compound	symmetry	system	theory	remark	result	experimental value
PbSi4O9	No. 188	-	TM	-	electron effective mass 0.91 m_e	-
C12H10Cl2HgN2O4	No. 2	at 2 GPa	HSE12	-	calculated band gap 3.54 eV	-
Cd2Al2S2Se3	P-3m1	-	PBEsol+D3	-	hole mass (harmonic mean over directions) 0.414 m_e	-
MgPd6In	No. 123	-	r2SCAN	-	formation energy -0.47 eV/atom	-
Hf5WZn2	No. 139	-	HISS	doubtful: the cell is unstable against strain in DFT	bulk modulus 135 GPa	-
TaNb3Mo3Al	No. 146	-	LDA	-	density of states within about 0.2 eV of the Fermi level 0.617 states/eV per atom	-
Rh4CuZnGa2	I4mm	-	vdW-DF-C09	-	density of states within about 0.4 eV of the Fermi level 0.616 states/eV per atom	-
V2CAs2	No. 166	-0.75% biaxial strain in the (0001) plane	r2SCAN+D3(BJ)	-	volume 14.4 Å³/atom	-
Cd4ZnHgSe6	No. 1	-	PBEsol	-	volume 27.3 Å³/atom	-
rutile VO2	No. 136	-2.25% uniaxial strain along [110]	HSE06	-	largest spin moment on one atom 0.895 μB	-
HgZn6S7	No. 160	-	Stillinger-Weber (force field)	-	lowest optical phonon at the zone centre (negative if imaginary) 28.82 cm⁻¹	-
TiNiAl4	No. 2	-	SevenNet-0 (machine-learned potential)	-	bulk modulus 103 GPa	-
BaPdLiGa	No. 160	-	LDA	doubtful: it includes the strain energy of another functional's geometry	formation energy -0.50 eV/atom	-
CuH2OCl	Pmma	-	HSE06	doubtful: it relaxed to a cell whose proportions differ from the given one's by over 8%	calculated band gap 2.59 eV	-
BaZrO3	I4/mcm	-	r2SCAN	-	electron effective mass 0.52 m_e	-
C2H6Zn	P21/c	-	HSE06+D3(BJ)	-	calculated smallest direct gap 5.701 eV	-
TaC	No. 189	-	r2SCAN	-	density of states within about 0.2 eV of the Fermi level 0.560 states/eV per atom	-
Ga8In4AsPSb10	No. 8	-	PBEsol	-	volume 29.3 Å³/atom	-
H4SnNCl3	R3	on the lattice of H4SnNBr3	LAK	-	calculated smallest direct gap 3.675 eV	-
TiCo	No. 221	-	BEEF-vdW	-	density of states within about 0.2 eV of the Fermi level 0.939 states/eV per atom; mean Fermi velocity 3.369 10⁵ m/s; spin polarisation near the Fermi level 47.19 %; largest spin moment on one atom 0.984 μB; magnetocrystalline anisotropy (positive for an easy axis) 0.000 meV/atom; magnetocrystalline anisotropy per volume (positive for an easy axis) 0.000 MJ/m³	-
W2Mo2CrC5	Amm2	-3% biaxial strain in the (001) plane	PET-OMat-S (machine-learned potential)	-	volume 9.6 Å³/atom	-
TaCo2Al5	No. 139	at 6 GPa	PBEsol	-	density of states within about 0.2 eV of the Fermi level 0.186 states/eV per atom; shear modulus (Hill average) 121.6 GPa; Young's modulus (Hill average) 298.1 GPa; elastic constant C11 334.0 GPa; elastic constant C12 102.1 GPa; elastic constant C13 118.3 GPa	-
GeSb2Te4	No. 166	+4.5% biaxial strain in the (0001) plane	PET-OMat-S (machine-learned potential)	-	volume 30.6 Å³/atom	-
NiRhF6	No. 148	-	r2SCAN	-	volume 11.7 Å³/atom	-
Ag2Au6GaSb	No. 5	-	HSE06	-	volume 18.2 Å³/atom	-
ScGe2	No. 63	-2.4% biaxial strain in the (001) plane	rev-vdW-DF2	-	calculated band gap 0.00 eV	unstrained ScGe2 (Cmcm): band gap = 0 eV (a metal, no gap)
YMnC2	No. 63	spins up-up-down-down	HSE06	-	density of states within about 0.4 eV of the Fermi level 0.198 states/eV per atom; largest spin moment on one atom 2.227 μB	-
SnInBiTe4	-	2D sheet, +3% uniaxial strain along a shortest lattice vector	LDA	-	calculated band gap 0.15 eV	-
SnMoSe4	No. 12	-	LDA	-	density of states within about 0.2 eV of the Fermi level 0.610 states/eV per atom	-
cubic SrSnO3	-	-1.5% biaxial strain in the (111) plane	HSE03	-	electron effective mass 0.24 m_e	-
Pt9AuSn2	No. 123	+2% biaxial strain in the (001) plane	PBEsol	-	volume 16.0 Å³/atom	-
InGa2	No. 139	-	HSE12s	-	calculated band gap 0.00 eV	-